First-principles data

Compound, Symmetry, Case, experiment, Method, Remark, Mean atomic volume [Å^3/atom]
NiAs-type NiTe, P63/mmc, -, volume = 18.15 Å³/atom (diffraction), DFT-PBEsol, -, 17.7
Li₂GeF₆, P-31m, -, Li2GeF6 (P321): volume = 10.48 Å³/atom (diffraction), DFT-HSE06, -, 9.9
AlSr₂AsO₆, Fm-3m, uniaxial strain ε = +1% along [111], -, DFT-r2SCAN, -, 10.8
MnRuCoAl, F-43m, -, -, mBEEF, -, 12.2
SnGe₂C, R3m, external pressure of 2 GPa, -, HSEsol, -, 18.5
LiAu₃Hf₂, P4mm, -, -, OFR2, -, 17.6
Fe₄La₃CaC₄, I4mm, -, -, HSEsol, -, 16.5
AlGa₄AsSb₄, R3m, -, -, SevenNet-0 (machine-learned potential), -, 28.8
FeS, P4/nmm, uniaxial strain ε = -1% along [100], "unstrained FeS (P4/nmm): volume = 17.03 Å³/atom (298 K, diffraction)", rVV10, -, 16.4
GaTi₆Sb, Pm-3, -, -, DFT-PBEsol, -, 16.4
InLaO, P4/nmm, -, -, DFT-PBEsol, -, 23.1
Zn₂Be₄S₃Se₃, P3m1, -, -, HISS, -, 17.4
Pb₃SnS₃Se, Pmmm, -, -, WC, -, 26.4
GaAl3As2Sb2, P3m1, -, -, HISS+SOC, -, 25.7
paramontroseite VO₂, -, under biaxial strain of -2% in the (001) plane, unstrained VO2 (Pnma): volume = 11.21 Å³/atom (diffraction), DFT-HSE06, -, 10.5
CdZnSi₂As₄, I-4, -, -, DFT-r2SCAN, -, 22.7
PtNi2, Cmcm, -, -, r2SCAN-L, -, 12.5
CdLi₂SiSe₂STe, Cm, under biaxial strain of +2.4% in the (001) plane, -, DFT-r2SCAN, -, 24.9
Nb₂WSi₂, P4/mbm, -, -, DFT-r2SCAN, -, 15.3
ordered AlAs₀.₂₅P₀.₇₅, Pmm2, -, -, DFT-r2SCAN, -, 21.1
Zn₄Be₂S₅Se, P3m1, -, -, DFT-PBEsol, -, 18.0
AgTmSe₂, P-42₁m, -, -, MACE-MPA-0 (machine-learned potential), -, 24.1
Ru₇Mo, Fmm2, -, -, GFN1-xTB (tight binding), -, 14.7
CuAu, Pmma, -, CuAu (P4/mmm): volume = 14.39 Å³/atom (diffraction), CHGNet 0.3.0 (machine-learned potential), -, 14.9
Ti₃CuRh₂, Cmmm, -, -, PET-OMat-S (machine-learned potential), -, 14.8
Co₂RhLa, R-3m, -, -, optPBE-vdW, -, 18.9
δ′-NbN, P6₃/mmc, -, volume = 10.55 Å³/atom (diffraction), BEEF-vdW, -, 10.8
Ga₃MgBa, I-4m2, -, -, DFT-PBEsol, -, 23.0
NiAu, Pm-3m, -, -, MACE-MPA-0 (machine-learned potential), -, 14.5
GaNi₂Ti, P4/mmm, -, GaNi2Ti (Fm-3m): volume = 12.71 Å³/atom (diffraction), DFT-PBEsol, -, 12.6
Zn₃CaTe₄, Pm, -, -, DFT-PBEsol, -, 31.3
WCo, Pm-3m, -, -, DFT-PBEsol, not the ground state, 13.1